Computed values

formula  symmetry  system  theory  remark  result  experiment
antifluorite K2ReCl6  Fm-3m  +1.5% uniaxial strain along [001]  DFT-r2SCAN  not the ground state  largest local spin magnetic moment μ_spin 2.488 μB; elastic strain energy 0.243 meV per atom; uniaxial stress σ (positive in tension) 0.279 GPa  unstrained K2ReCl6 (Fm-3m): ordered moment 2.6 μB (for Re, neutron diffraction)
Co4CuSc3  #166  -  MS1  doubtful: it includes the strain energy of another functional's geometry  enthalpy of formation -0.2 eV atom⁻¹  -
Al2BiLaO6  #123  -  HSE06+BSE  -  refractive index n at 589 nm with electron-hole interaction 2.473  -
zinc monoxide (ZnO)  #156  (0001)-plane biaxial strain: +1.2%  PET-OMAD-S (machine-learned potential)  -  volume 12 Å^3/atom  unstrained ZnO (P63mc): volume 11.80 Å³/atom (diffraction)
GaSe2  #1  -  DFT (LDA)  -  calculated energy gap 0.4 eV  -
Cu3Ge  Pm-3m  -  PBEsol+SOC  -  density of states N(E) averaged over approximately E_F ± 0.2 eV 0.311 states/eV per atom  -
Al3N9OSi5  #57  -  DFT (LDA)  -  calculated energy gap 1.2 eV  -
BaIn2O4  #166  shear strain of +3.6% between the [1-100] and [11-20] directions  rev-vdW-DF2  -  calculated E_g^dir 1.205 eV  unstrained BaIn2O4 (monoclinic, P21/c): band gap 2.8 eV (powder, diffuse reflectance)
Bi2O6SrTi  #146  -  DFT-PBEsol  -  electron effective mass m* 1.66 m₀  -
Pb7Se8Sn  #225  -  DFT-r2SCAN  -  volume 29 Å^3/atom  -
AuMn3N  #115  (110)-plane biaxial strain: +3%  SCAN  -  density of states N(E) averaged over approximately E_F ± 0.4 eV 0.407 states/eV per atom; largest local spin magnetic moment μ_spin 3.830 μB; elastic strain energy 17.60 meV per atom; avg. in-plane stress (+ = tension) 7.167 GPa  -
InSbSn  #186  -  DFT-r2SCAN  -  calculated energy gap 0.0 eV  -